| Compound | Space group | Case | Method | Volume per atom [Å³/atom] | lab value |
|---|---|---|---|---|---|
| PdPtNi$_2$GeSi | P4mm | - | MACE-MPA-0 (machine-learned potential) | 13 | - |
| SnPdTe$_3$S | Cm | - | rVV10 | 27 | - |
| WIrTiAl | F-43m | - | MS2 | 15 | - |
| Nb$_5$Mo | Cmmm | -1.2% [010] uniaxial strain | HSE06 | 17 | - |
| anticotunnite dilithium oxide | - | biaxial ε$_∥$ = -2.4%, (001) plane | r²SCAN | 7 | unstrained Li2O (Fm-3m): volume = 8.26 Å³/atom (diffraction) |
| NaLaScNbO$_6$ | R3 | - | r²SCAN | 14 | - |
| Au2CdSiTe4 | I-42m | - | PBEsol | 30 | - |
| Sc2TiNbGe2 | P-4m2 | - | r²SCAN | 19 | - |